{"formula": "Ba2Cu2Cd2S5", "sg": "C2/m", "case": "+2% uniaxial strain along [001], other dimensions held", "xc": "DD-RSH-CAM+SOC", "computed lowest direct band-gap energy E_dir [eV]": 2.696, "measured": "unstrained Ba2Cu2Cd2S5 (C2/m): band gap = 2.21 eV (UV-vis diffuse reflectance)"}
{"formula": "InGaAsP", "sg": "P-4m2", "case": "+1.5% uniaxial strain parallel to [001]", "xc": "HISS", "computed lowest direct band-gap energy E_dir [eV]": 1.602, "E(ε) − E(0) [meV atom⁻¹]": 1.433, "σ_uniaxial (tensile > 0) [GPa]": 1.307}
{"formula": "Zn6S3SeTe2", "sg": "P3m1", "xc": "HSE06", "computed lowest direct band-gap energy E_dir [eV]": 1.186, "hole effective mass m_h* harmonically averaged over directions [mₑ]": 0.325}
{"formula": "Ba2HfS2Se2", "sg": "I4/mmm", "case": "+2.4% isotropic strain within the (001) plane", "xc": "HSE06", "computed lowest direct band-gap energy E_dir [eV]": 1.554, "E(ε) − E(0) [meV atom⁻¹]": 13.20, "mean biaxial stress (tension positive) [GPa]": 2.885}
{"formula": "Mo4S5Se3", "sg": "P3m1", "xc": "HISS", "computed lowest direct band-gap energy E_dir [eV]": 0.602}
{"formula": "Ca2Cd3Se4Te", "sg": "Cm", "case": "+1.5% uniaxial strain parallel to [100]", "xc": "HSE06", "computed lowest direct band-gap energy E_dir [eV]": 1.980, "E(ε) − E(0) [meV atom⁻¹]": 1.275, "σ_uniaxial (tensile > 0) [GPa]": 1.052}
{"formula": "Ba2OTe", "sg": "P4/nmm", "case": "+1.5% shear strain between [001] and [100]", "xc": "CAM-B3LYP", "computed lowest direct band-gap energy E_dir [eV]": 5.395, "measured": "unstrained Ba2OTe (P4/nmm): band gap = 2.93 eV (single crystal, optical absorption edge)"}
{"formula": "InGa2P3", "sg": "I-4m2", "case": "biaxially strained by +3% in the (001) plane, cell otherwise fixed", "xc": "AM05", "computed lowest direct band-gap energy E_dir [eV]": 0.815}
{"formula": "Li2BaS2", "sg": "P-3m1", "xc": "HSE06", "computed lowest direct band-gap energy E_dir [eV]": 4.075}
{"formula": "MgIn2Te4 (magnesium indium telluride)", "sg": "P-42m", "xc": "RS-DDH+SOC", "computed lowest direct band-gap energy E_dir [eV]": 1.413}
{"formula": "Ba2BiSbO6", "sg": "R-3", "xc": "LDA", "computed lowest direct band-gap energy E_dir [eV]": 2.904}
{"formula": "K4HgSb2", "sg": "R-3m", "xc": "HSE06", "computed lowest direct band-gap energy E_dir [eV]": 1.484}